DFT results

monoclinic Mo4 Se7 Te1 (#6)
functional: PBE+D3(BJ)
remark: without LO-TO splitting
top optical phonon: 347 cm⁻¹

Mg1 O1, -1.5% uniaxial strain along [110]
functional: rigid-ion Morse (force field)
volume: 9 Å³ per atom
measured: unstrained Mg1 O1 (Fm-3m): volume 9.34 Å³/atom (diffraction)

cubic Lu1 O3 V1 (#221)
functional: PBEsol
remark: doubtful
spin polarisation near the Fermi level: 19.47 %
largest spin moment on one atom: 0.337 μB
measured: Lu1 O3 V1 (Pnma): ordered moment 1.2 μB (single crystal, for V, single-crystal neutron diffraction and spherical neutron polarimetry)

rhombohedral B2 Pb1 S7 Sc2 (#155)
functional: PBE
volume: 30 Å³ per atom

perovskite-type RbNbO3 (Amm2)
functional: PBEsol
lowest optical phonon at the zone centre (negative if imaginary): 30.50 cm⁻¹
mean electronic relative permittivity: 5.383
long-wavelength refractive index (mean over directions): 2.320

4H-SnS₂
functional: PET-MAD-S 1.6+D3(BJ) (machine-learned potential)
volume: 23 Å³ per atom

cadmoselite (CdSe), +3% uniaxial strain along [11-20], other dimensions held
functional: Stillinger-Weber (force field)
lowest optical phonon at the zone centre (negative if imaginary): 72.54 cm⁻¹

trigonal Bi3 Ge1 S7 Sc1 (#156)
functional: r²SCAN+rVV10
volume: 24 Å³ per atom

Ti2CdN2 (P4mm)
functional: PBE
density: 4.721 g/cm³
mean distance to the nearest neighbour: 2.065 Å
lattice constant a: 3.925 Å

tetragonal Cd1 Pb1 Se2 (#123)
functional: PBEsol
volume: 25 Å³ per atom

γ-Ge3N4 (Fd-3m)
functional: PBE
mean electron mass: 0.18 electron masses

tetragonal Be2 C1 Li2 Se1 (#99)
functional: PBE+D3(BJ)
mean electron mass: 0.71 electron masses